- In₂Ag₂GeSe₆ (Cc): revPBE+D3 calculated bandgap energy 0.48 eV; vs measured: band gap 1.62 eV (100 K, optical absorption edge)
- BaLiB₉O₁₅ (R3̄c), on the r2SCAN structure: r²SCANh calculated lowest direct bandgap 7.10 eV
- C (Fd-3m), on the r2SCAN structure: G0W0@HSE06 calculated lowest direct bandgap 7.92 eV; vs measured: smallest direct gap 7.02 eV (diamond, single crystal, 295 K, type IIb, optical)
- FeGeO₆H₆ (P1): r²SCAN+rVV10 isotropic shear modulus 53.1 GPa, polycrystalline elastic modulus E 133 GPa, isotropic transverse contraction ratio 0.255
- lanthanum oxybromide (P4/nmm): DFT-PBEsol ΔE_f -3.04 eV per atom
- InSmBa₂Se₅ (Cmc2₁), on the r2SCAN+rVV10 structure: an optimally tuned hybrid (remark: 4f levels left out) calculated lowest direct bandgap 2.54 eV
- chromium carbonyl (Pnma): DFT-HSE06 ΔE_f -0.70 eV per atom
- brownmillerite dicalcium ferrite: DFT-r2SCAN ΔE_f -2.42 eV per atom; vs measured: formation enthalpy -2140 kJ/mol (298 K, thermochemical tables)
- CaFe4Sb12 (Im-3): DFT-r2SCAN ΔE_f -0.08 eV per atom
- Pt₂Pr (Fd3̄m): rVV10 cell parameter a 7.919 Å; vs measured: a = 7.709 Å
- orthorhombic tin(II) selenide (Pnma): MS2 bulk modulus B_0 34 GPa; vs measured: bulk modulus 31 GPa (isothermal)
- Heusler MnRu₂Ge: DFT-r2SCAN ΔE_f -0.35 eV per atom